First-principles data

compound; symmetry; case; observed; theory; remark; result
CuInSnS4; P4_122; -; -; r2SCAN; -; formation energy from the elements -0.60 eV atom⁻¹
Ca3Au2Bi2; Cmmm; neutral Bi vacancy, at the Bi-rich extreme; -; r2SCAN; -; E_form 1.32 eV
RhSnTe; Pbca; -; -; r2SCAN; -; "density 8.68 g/cc; formation energy with respect to competing phases 8 meV/atom; cohesive energy per atom 4.18 eV atom⁻¹"
YCu2Ga3; P6/mmm; -; -; r2SCAN+rVV10; -; mean atomic volume 15.9 Å³ per atom
Y2PdGe; P2_1/m; -; -; r2SCAN+rVV10; -; net spin moment 0.00 Bohr magnetons per atom
scheelite-type CaMoO4; I4_1/a; -; formation enthalpy -1541.4 kJ/mol (single crystal, 298 K); HSE06; -; formation energy from the elements -2.55 eV atom⁻¹
Li2AgF4; P2_1/c; (10-2) surface plane; -; r2SCAN; -; E_surf 0.31 J/m²
RbHoP2O7; P2_1/c; -; -; r2SCAN+rVV10; 4f moments left out; net spin moment 0.00 Bohr magnetons per atom
double perovskite La2MgTiO6; -; -; -; r2SCAN+rVV10; -; formation energy from the elements -3.63 eV atom⁻¹
YNi5Zn7; Imm2; -; -; r2SCAN; -; "G 54 GPa; E 144 GPa"
BiNbO4; P-1; -; volume 13.55 Å³/atom (diffraction); r2SCAN+rVV10; -; mean atomic volume 13.5 Å³ per atom
PdCu5Ga2; Pbam; -; -; r2SCAN; -; mean atomic volume 12.6 Å³ per atom
ErY3Ti4Si2O18; P2_1; -; -; r2SCAN for the defects, against the other code's G0W0 band edges; -; p-type pinning level above the G0W0 valence band edge 1.83 eV
Cu2ZnSnSe2S2; Fmm2; (100) surface plane; -; RPBE; -; DFT (RPBE) adsorption energy for N* 2.33 eV
half-Heusler ZrPtSn; -; -; -; r2SCAN; -; bulk elastic modulus 146 GPa
Cu2ZrSn; P6_3/mmc; C at an interstitial site; -; r2SCAN; -; "binding energy of a single interstitial C atom -1.29 eV; relaxation volume of one C interstitial 15.9 Å^3; change in the cell's net magnetic moment due to a single carbon interstitial 0.00 Bohr magnetons"
RbBi4Se7; C2/m; neutral Se vacancy; -; r2SCAN; -; change in total cell magnetization due to one vacancy 0.00 Bohr magnetons
Ca3La2Ag3VF18; Pm; -; -; r2SCAN; -; bulk elastic modulus 39 GPa
ScTaC; P-3m1; (0001) surface plane; -; r2SCAN+rVV10; -; E_surf 1.34 J/m²
RuSi31B16P16; C2; -; -; r2SCAN; -; formation energy from the elements -0.19 eV atom⁻¹
n = 3 Ruddlesden–Popper Sr4Ti3O10; -; Cu at an interstitial site; -; r2SCAN; may include the filling of a band; binding energy of a single interstitial Cu atom -3.64 eV
GdNbO4; I4_1/a; -; -; r2SCAN; -; net spin moment 0.00 Bohr magnetons per atom
CaMgSb2; Pnma; -; -; r2SCAN+rVV10; -; mean atomic volume 27.6 Å³ per atom
Li2PbGeS4; I-42m; -; -; r2SCAN+rVV10; -; formation energy from the elements -0.96 eV atom⁻¹